Calculated properties

| Formula | Symmetry | Case | Method | Remark | Result | measured |
|---|---|---|---|---|---|---|
| NbC | P63/mmc | - | PET-OMAD-S (machine-learned potential) | - | lowest optical phonon at the zone centre (negative if imaginary) 144.2 cm⁻¹ | - |
| titanium (Ti) | Im-3m, cubic | - | LDA | - | volume 15.8 Å³/atom | volume 17.68 Å³/atom (298 K, diffraction) |
| Hg₅CdS₆ | Pm, monoclinic | -1.5% (001) biaxial strain | Stillinger-Weber (force field) | - | energy relative to the unstrained cell 4.208 meV/atom; mean in-plane stress, positive in tension -1.819 GPa | - |
| TlNbSn2 | P63mc | - | PBE | - | density 9.152 g/cm³; mean distance to the nearest neighbour 3.081 Å; lattice constant a 3.228 Å; lattice constant c 21.51 Å; mean distance from the Sn site to its first shell of neighbours 3.152 Å | - |
| FeKSSe | Cc, monoclinic | +1.2% (001) biaxial strain | PBEsol | not the ground state | magnetic moment 0.66 μB/atom | - |
| Na₂H₃ | R-3c, rhombohedral | - | r²SCAN | - | volume 13.5 Å³/atom | - |
| hexagonal lanthanum oxysulphide | - | +1.2% (10-10) biaxial strain | SevenNet-0 (machine-learned potential) | - | volume 20.2 Å³/atom | unstrained La2O2S (P-3m1): volume 19.70 Å³/atom (diffraction) |
| rhombohedral sodium metaniobate | R3c, rhombohedral | - | PET-OMAD-S (machine-learned potential) | - | elastic constant C44 41.27 GPa; Poisson's ratio (Hill average) 0.295; longitudinal speed of sound in a polycrystal 6.313 km/s; transverse speed of sound in a polycrystal 3.406 km/s; elastic Debye temperature 494.7 K | - |
| GeSi₂N₄ | P2₁/m, monoclinic | -3.6% (001) biaxial strain | PBEsol0 | - | calculated band gap 5.91 eV | - |
| HfZrTiSiO8 | I-4m2 | - | PBE | - | electron effective mass 1.73 m_e | - |
| CuAu-ordered GaAlN2 | P-4m2 | +3% uniaxial strain along [001] | HSE06@PBE | - | calculated smallest direct gap 3.800 eV | - |
| Ti₃SiGe₄ | P-43m, cubic | - | PBE | - | lowest optical phonon at the zone centre (negative if imaginary) -45.39 cm⁻¹ | - |
| wurtzite InAs | P63mc | on the lattice of InP | PET-MAD-S 1.6 (machine-learned potential) | - | elastic constant C44 16.93 GPa; Poisson's ratio (Hill average) 0.385; longitudinal speed of sound in a polycrystal 4.347 km/s; transverse speed of sound in a polycrystal 1.879 km/s; elastic Debye temperature 214.2 K | unstrained InAs (F-43m): Poisson's ratio 0.3, longitudinal speed of sound 4.2 km/s, transverse speed of sound 2.35 km/s; unstrained InAs (cubic, F-43m): Debye temperature 248 K (300 K) |
| CdHgI4 | P-4m2 | -0.75% biaxial strain in the (001) plane | PBE+D3 | - | volume 41.7 Å³/atom | - |
| Mg₂CaSb₂ | P-3m1, trigonal | +1.2% strain applied along the [1-100] axis | GLLB-SC | - | hole mass (harmonic mean over directions) 0.262 m_e | - |
| HfTi3O8 | C222 | +3% biaxial strain in the (010) plane | PBEsol | - | lattice constant a 5.575 Å; lattice constant b 9.470 Å; lattice constant c 5.582 Å; density 5.073 g/cm³; mean distance to the nearest neighbour 1.980 Å; shortest distance from Ti to its first shell of neighbours 1.956 Å | - |
| KNbNCl | P-6m2 | - | PBEsol | - | volume 16.3 Å³/atom | - |
| HgTi₂O₂ | P4mm, tetragonal | - | r²SCAN | doubtful: it relaxed to a cell whose proportions differ from the given one's by over 8% | formation energy -1.73 eV/atom | - |
| Mo₂W₃HfN₆ | P-3m1, trigonal | +2% (0001) biaxial strain | MACE-MPA-0 (machine-learned potential) | - | volume 10.6 Å³/atom | - |
| Mn4CrGaO7 | P63/mmc | - | PBE+U | - | magnetic moment 0.00 μB/atom | - |
| CaSrF4 | R-3m | - | PET-MAD-S 1.6 (machine-learned potential) | - | volume 14.9 Å³/atom | - |
| Cd₇SSe₃Te₃ | Cm, monoclinic | - | PET-OMat-S (machine-learned potential) | without LO-TO splitting | highest zone-center phonon 193 cm-1 | - |
| AlInSb₂ | R3m, rhombohedral | -1% strain applied along the [0001] axis | SevenNet-0+D3(BJ) (machine-learned potential) | - | volume 31.9 Å³/atom | - |
| FeZrSi₂ | Immm, orthorhombic | - | PBE | - | largest spin moment on one atom 0.180 μB | - |